DFT results

GGA-PBEsol predicts that CaFeH3 (space group Pm-3m) has a K$_0$ of 102 GPa.

GGA-PBE gives trigonal CaCd$_2$P$_2$ (calcium cadmium phosphide) (space group P-3m1, no. 164) a K$_0$ of 57 GPa.

Stillinger-Weber (force field) predicts that Cd₃SSeTe (space group Cc) has a K$_0$ of 51 GPa.

PET-OMat-S (machine-learned potential) predicts that tetragonal YGaAl$_2$N$_4$ (yttrium gallium aluminum nitride) (space group P-42m, no. 111) (on the lattice of ScGaAl2N4) has a K$_0$ of 199 GPa.

PBE+D3(BJ) gives trigonal PtSeTe (space group P3m1, no. 156) a K$_0$ of 76 GPa.

EAM (force field) gives awaruite (Ni$_3$Fe) a K$_0$ of 159 GPa.

PET-MAD-S 1.6 (machine-learned potential) predicts that orthorhombic Li$_2$CuAlN$_2$ (lithium copper aluminum nitride) (space group Pmn2$_1$, no. 31) has a K$_0$ of 122 GPa.

GGA-PBEsol gives trigonal Al$_6$PN$_5$ (space group P31m, no. 157) a K$_0$ of 171 GPa.

PET-OMat-S (machine-learned potential) predicts that NbTiSi2 (space group Pmmm) has a K$_0$ of 148 GPa.

PET-MAD-S 1.6 (machine-learned potential) gives rhombohedral Cs$_2$Rb$_2$PBr (space group R-3m, no. 166) a K$_0$ of 9 GPa.

PET-MAD-S 1.6 (machine-learned potential) gives orthorhombic Ta$_5$TiC$_6$ (tantalum titanium carbide) (space group Pmmm, no. 47) a K$_0$ of 253 GPa.

PET-MAD-S 1.6 (machine-learned potential) predicts that rock-salt SiC has a K$_0$ of 252 GPa. When SiC (phase not stated) is measured, the bulk modulus is 214 GPa (ceramic, armour-grade tile, density 3.152 g/cm3, ultrasonic).

PET-MAD-S 1.6 (machine-learned potential) predicts that Al3P2As (space group C222) has a K$_0$ of 75 GPa.

SevenNet-0 (machine-learned potential) predicts that rhombohedral CuAlO$_2$ (copper aluminum oxide) (space group R3m, no. 160) has a K$_0$ of 125 GPa. In experiments on CuAlO2 (R-3m), the bulk modulus is 200 GPa (high-pressure X-ray diffraction).

PET-OMAD-S (machine-learned potential) predicts that orthorhombic Au$_6$GaSb (gold gallium antimonide) (space group Pmm2, no. 25) (remark: doubtful: it relaxed to a cell whose proportions differ from the given one's by over 8%) has a K$_0$ of 123 GPa.

PET-MAD-S 1.6 (machine-learned potential) gives orthorhombic Sn$_2$NF$_4$Cl (space group Pmmm, no. 47) a K$_0$ of 78 GPa.